FeCoSn (P63/mmc): calculated and measured properties

Net moment. Calculations give 0.997 μB/atom with LDA (VWN), 1.104 μB/atom with EV93, 1.262 μB/atom with r²SCAN, 1.113 μB/atom with PBE, 1.002 μB/atom with WC, 1.034 μB/atom with PBEsol and 1.032 μB/atom with PBEsol+SOC. Measurements give 0.8567 μB (saturation moment per atom, polycrystal, 5 K, SQUID magnetometry) and 0.98 μB (saturation moment per atom, polycrystal, 5 K, SQUID magnetometry).

Lattice constant a. Calculations give 4.294 Å with PBEsol. Measurements give 4.173 Å (polycrystal, 295 K, powder X-ray diffraction) and 4.189 Å (polycrystal, 295 K, powder X-ray diffraction).

Lattice constant c. Calculations give 5.154 Å with PBEsol. Experiment gives 5.208 Å (polycrystal, 295 K, powder X-ray diffraction) and 5.195 Å (polycrystal, 295 K, powder X-ray diffraction).